Task: estimate the PW91 result for SrAl$_{2}$TiO$_{6}$ (No. 155) (external pressure of 2.5 GPa).
Answer: atomic volume 10 Å³/atom

Q: What does PBE give for tetragonal CuMnAs (-1.5% (001) biaxial strain)?
A: The average DOS within approximately ±0.2 eV of the Fermi level is 0.309 states/eV per atom, the largest single-site spin moment (m$_{max}$) is 3.307 Bohr magnetons, the strain-induced change in total energy is 2.948 meV/atom and the mean in-plane normal stress in the tension-positive convention is -1.992 GPa.
As measured, CuMnAs (tetragonal Cu2Sb type, P4/nmm) has an ordered moment of 3.6 μB (film, for Mn, 300 K, neutron diffraction).

Q: What does PET-MAD-S 1.6 (machine-learned potential) give for SiGe11 (P3m1)?
A: The atomic volume is 23 Å³/atom.

Q: What does revPBE give for PbCuOF (No. 129)?
A: The calculated direct band gap is 0.524 eV.

Q: What does BLYP give for PbMgSSe (No. 160)?
A: The harmonic mean of the directional hole effective masses is 1.140 m₀.

Task: estimate the PBE result for YZn (No. 221) (keeping the LaZn lattice).
Answer: average DOS within approximately ±0.2 eV of the Fermi level 1.113 states/eV per atom and mean magnitude of the group velocity on the Fermi surface 3.255 10⁵ m/s

Task: estimate the PBE0 result for HfSeTe (P2/m) (-2.4% uniaxial strain along [100]).
Answer: calculated band gap 0.0 eV

Q: What does PBEsol give for ordered Sn$_{0.5}$Ge$_{0.5}$S$_{0.5}$Se$_{0.5}$ (No. 6)?
A: The calculated band gap is 0.7 eV.

Q: What does PET-OMat-S (machine-learned potential) give for ZrMo$_{3}$Fe$_{3}$Si$_{6}$ (No. 35) (remark: not the ground state; without LO-TO splitting)?
A: The ω$_{max}$(Γ) is 452 cm-1.

Task: estimate the LDA result for Rh$_{6}$AgNi (No. 187) (remark: doubtful: it includes the strain energy of another functional's geometry).
Answer: formation energy from the elements 0.2 eV per atom

Task: estimate the GFN1-xTB (tight binding) result for ordered Ga$_{0.2}$Al$_{0.8}$As (No. 44) ([001] axis strained uniaxially by +1%).
Answer: strain-induced change in total energy 0.346 meV/atom and uniaxial tensile stress (negative in compression) 0.508 GPa

Q: What does PBEsol give for ZrFe$_{6}$Ge$_{6}$ (No. 191) (+2.4% (11$\bar{2}$0) biaxial strain)?
A: The average DOS within approximately ±0.4 eV of the Fermi level is 0.958 states/eV per atom, the spin polarization ratio near the Fermi energy is -30.64 %, the largest single-site spin moment (m$_{max}$) is 1.605 Bohr magnetons, the strain-induced change in total energy is 14.41 meV/atom and the mean in-plane normal stress in the tension-positive convention is 6.679 GPa.
In the lab, unstrained ZrFe6Ge6 (P6/mmm) shows an ordered moment of 1.96 μB (for Fe, 2 K, powder neutron diffraction).

Task: estimate the AM05 result for Ti$_{2}$SiO$_{6}$ (No. 5) ([001] axis strained uniaxially by -1%) (remark: doubtful).
Answer: conduction-band effective mass 1.49 m₀

Q: What does PBEsol give for Li$_{3}$P (No. 191)?
A: The average ε$_{∞}$ is 5.317 and the directionally averaged long-wavelength refractive index is 2.306.

Task: estimate the PBEsol result for MnIr2NiAl4 (Cmmm).
Answer: average DOS within approximately ±0.4 eV of the Fermi level 0.444 states/eV per atom, spin polarization ratio near the Fermi energy -32.95 % and largest single-site spin moment (m$_{max}$) 1.161 Bohr magnetons

Task: estimate the rigid-ion Morse (force field) result for Mg2ZnO3 (P-3m1) (-2.4% biaxial strain in the (0001) plane).
Answer: strain-induced change in total energy 12.94 meV/atom and mean in-plane normal stress in the tension-positive convention -9.610 GPa

Task: estimate the SevenNet-l3i5+D3(BJ) (machine-learned potential) result for NaLi7O4 (Cm) (+1% biaxial strain in the (010) plane, other dimensions held).
Answer: strain-induced change in total energy 0.883 meV/atom and mean in-plane normal stress in the tension-positive convention 1.597 GPa

Task: estimate the PW91 result for Ag3AuCu2Sn2 (Pm).
Answer: atomic volume 18 Å³/atom

Q: What does r2SCAN give for LuBiTi$_{2}$O$_{6}$ (No. 123)?
A: The atomic volume is 12 Å³/atom.

Q: What does PBE give for wurtzite MgO?
A: The D$_{calc}$ is 2.744 g cm⁻³, the average nearest-neighbor distance ⟨d$_{NN}$⟩ is 1.993 Å, the unit-cell parameter a is 3.317 Å, the lattice parameter c is 5.120 Å and the shortest distance between magnesium and a neighbouring atom is 1.993 Å.
Experiment gives MgO (Fm-3m) a density of 3.58 g/cm³ (Irtran 5).

Task: estimate the LDA result for a nanosheet of ordered W$_{0.5}$Mo$_{0.5}$S$_{1.5}$Se$_{0.5}$ (-1.6% in-plane uniaxial strain perpendicular to the shortest lattice vector).
Answer: conduction-band effective mass 0.43 m₀

Task: estimate the PBEsol result for rock-salt NaBr (No. 225) (+3% (001) biaxial strain).
Answer: atomic volume 27 Å³/atom
In the lab, unstrained NaBr (Fm-3m) shows a volume of 26.64 Å³/atom (diffraction).

Task: estimate the EAM (force field) result for Ni3Fe (R-3m).
Answer: atomic volume 11 Å³/atom
Experiment gives Ni3Fe (Pm-3m) a volume of 11.14 Å³/atom (diffraction).

Task: estimate the PBE+D3(BJ) result for CdS (No. 187).
Answer: average DOS within approximately ±0.4 eV of the Fermi level 0.177 states/eV per atom and total energy per atom referenced to the zinc-blende (B3) structure 261.5 meV/atom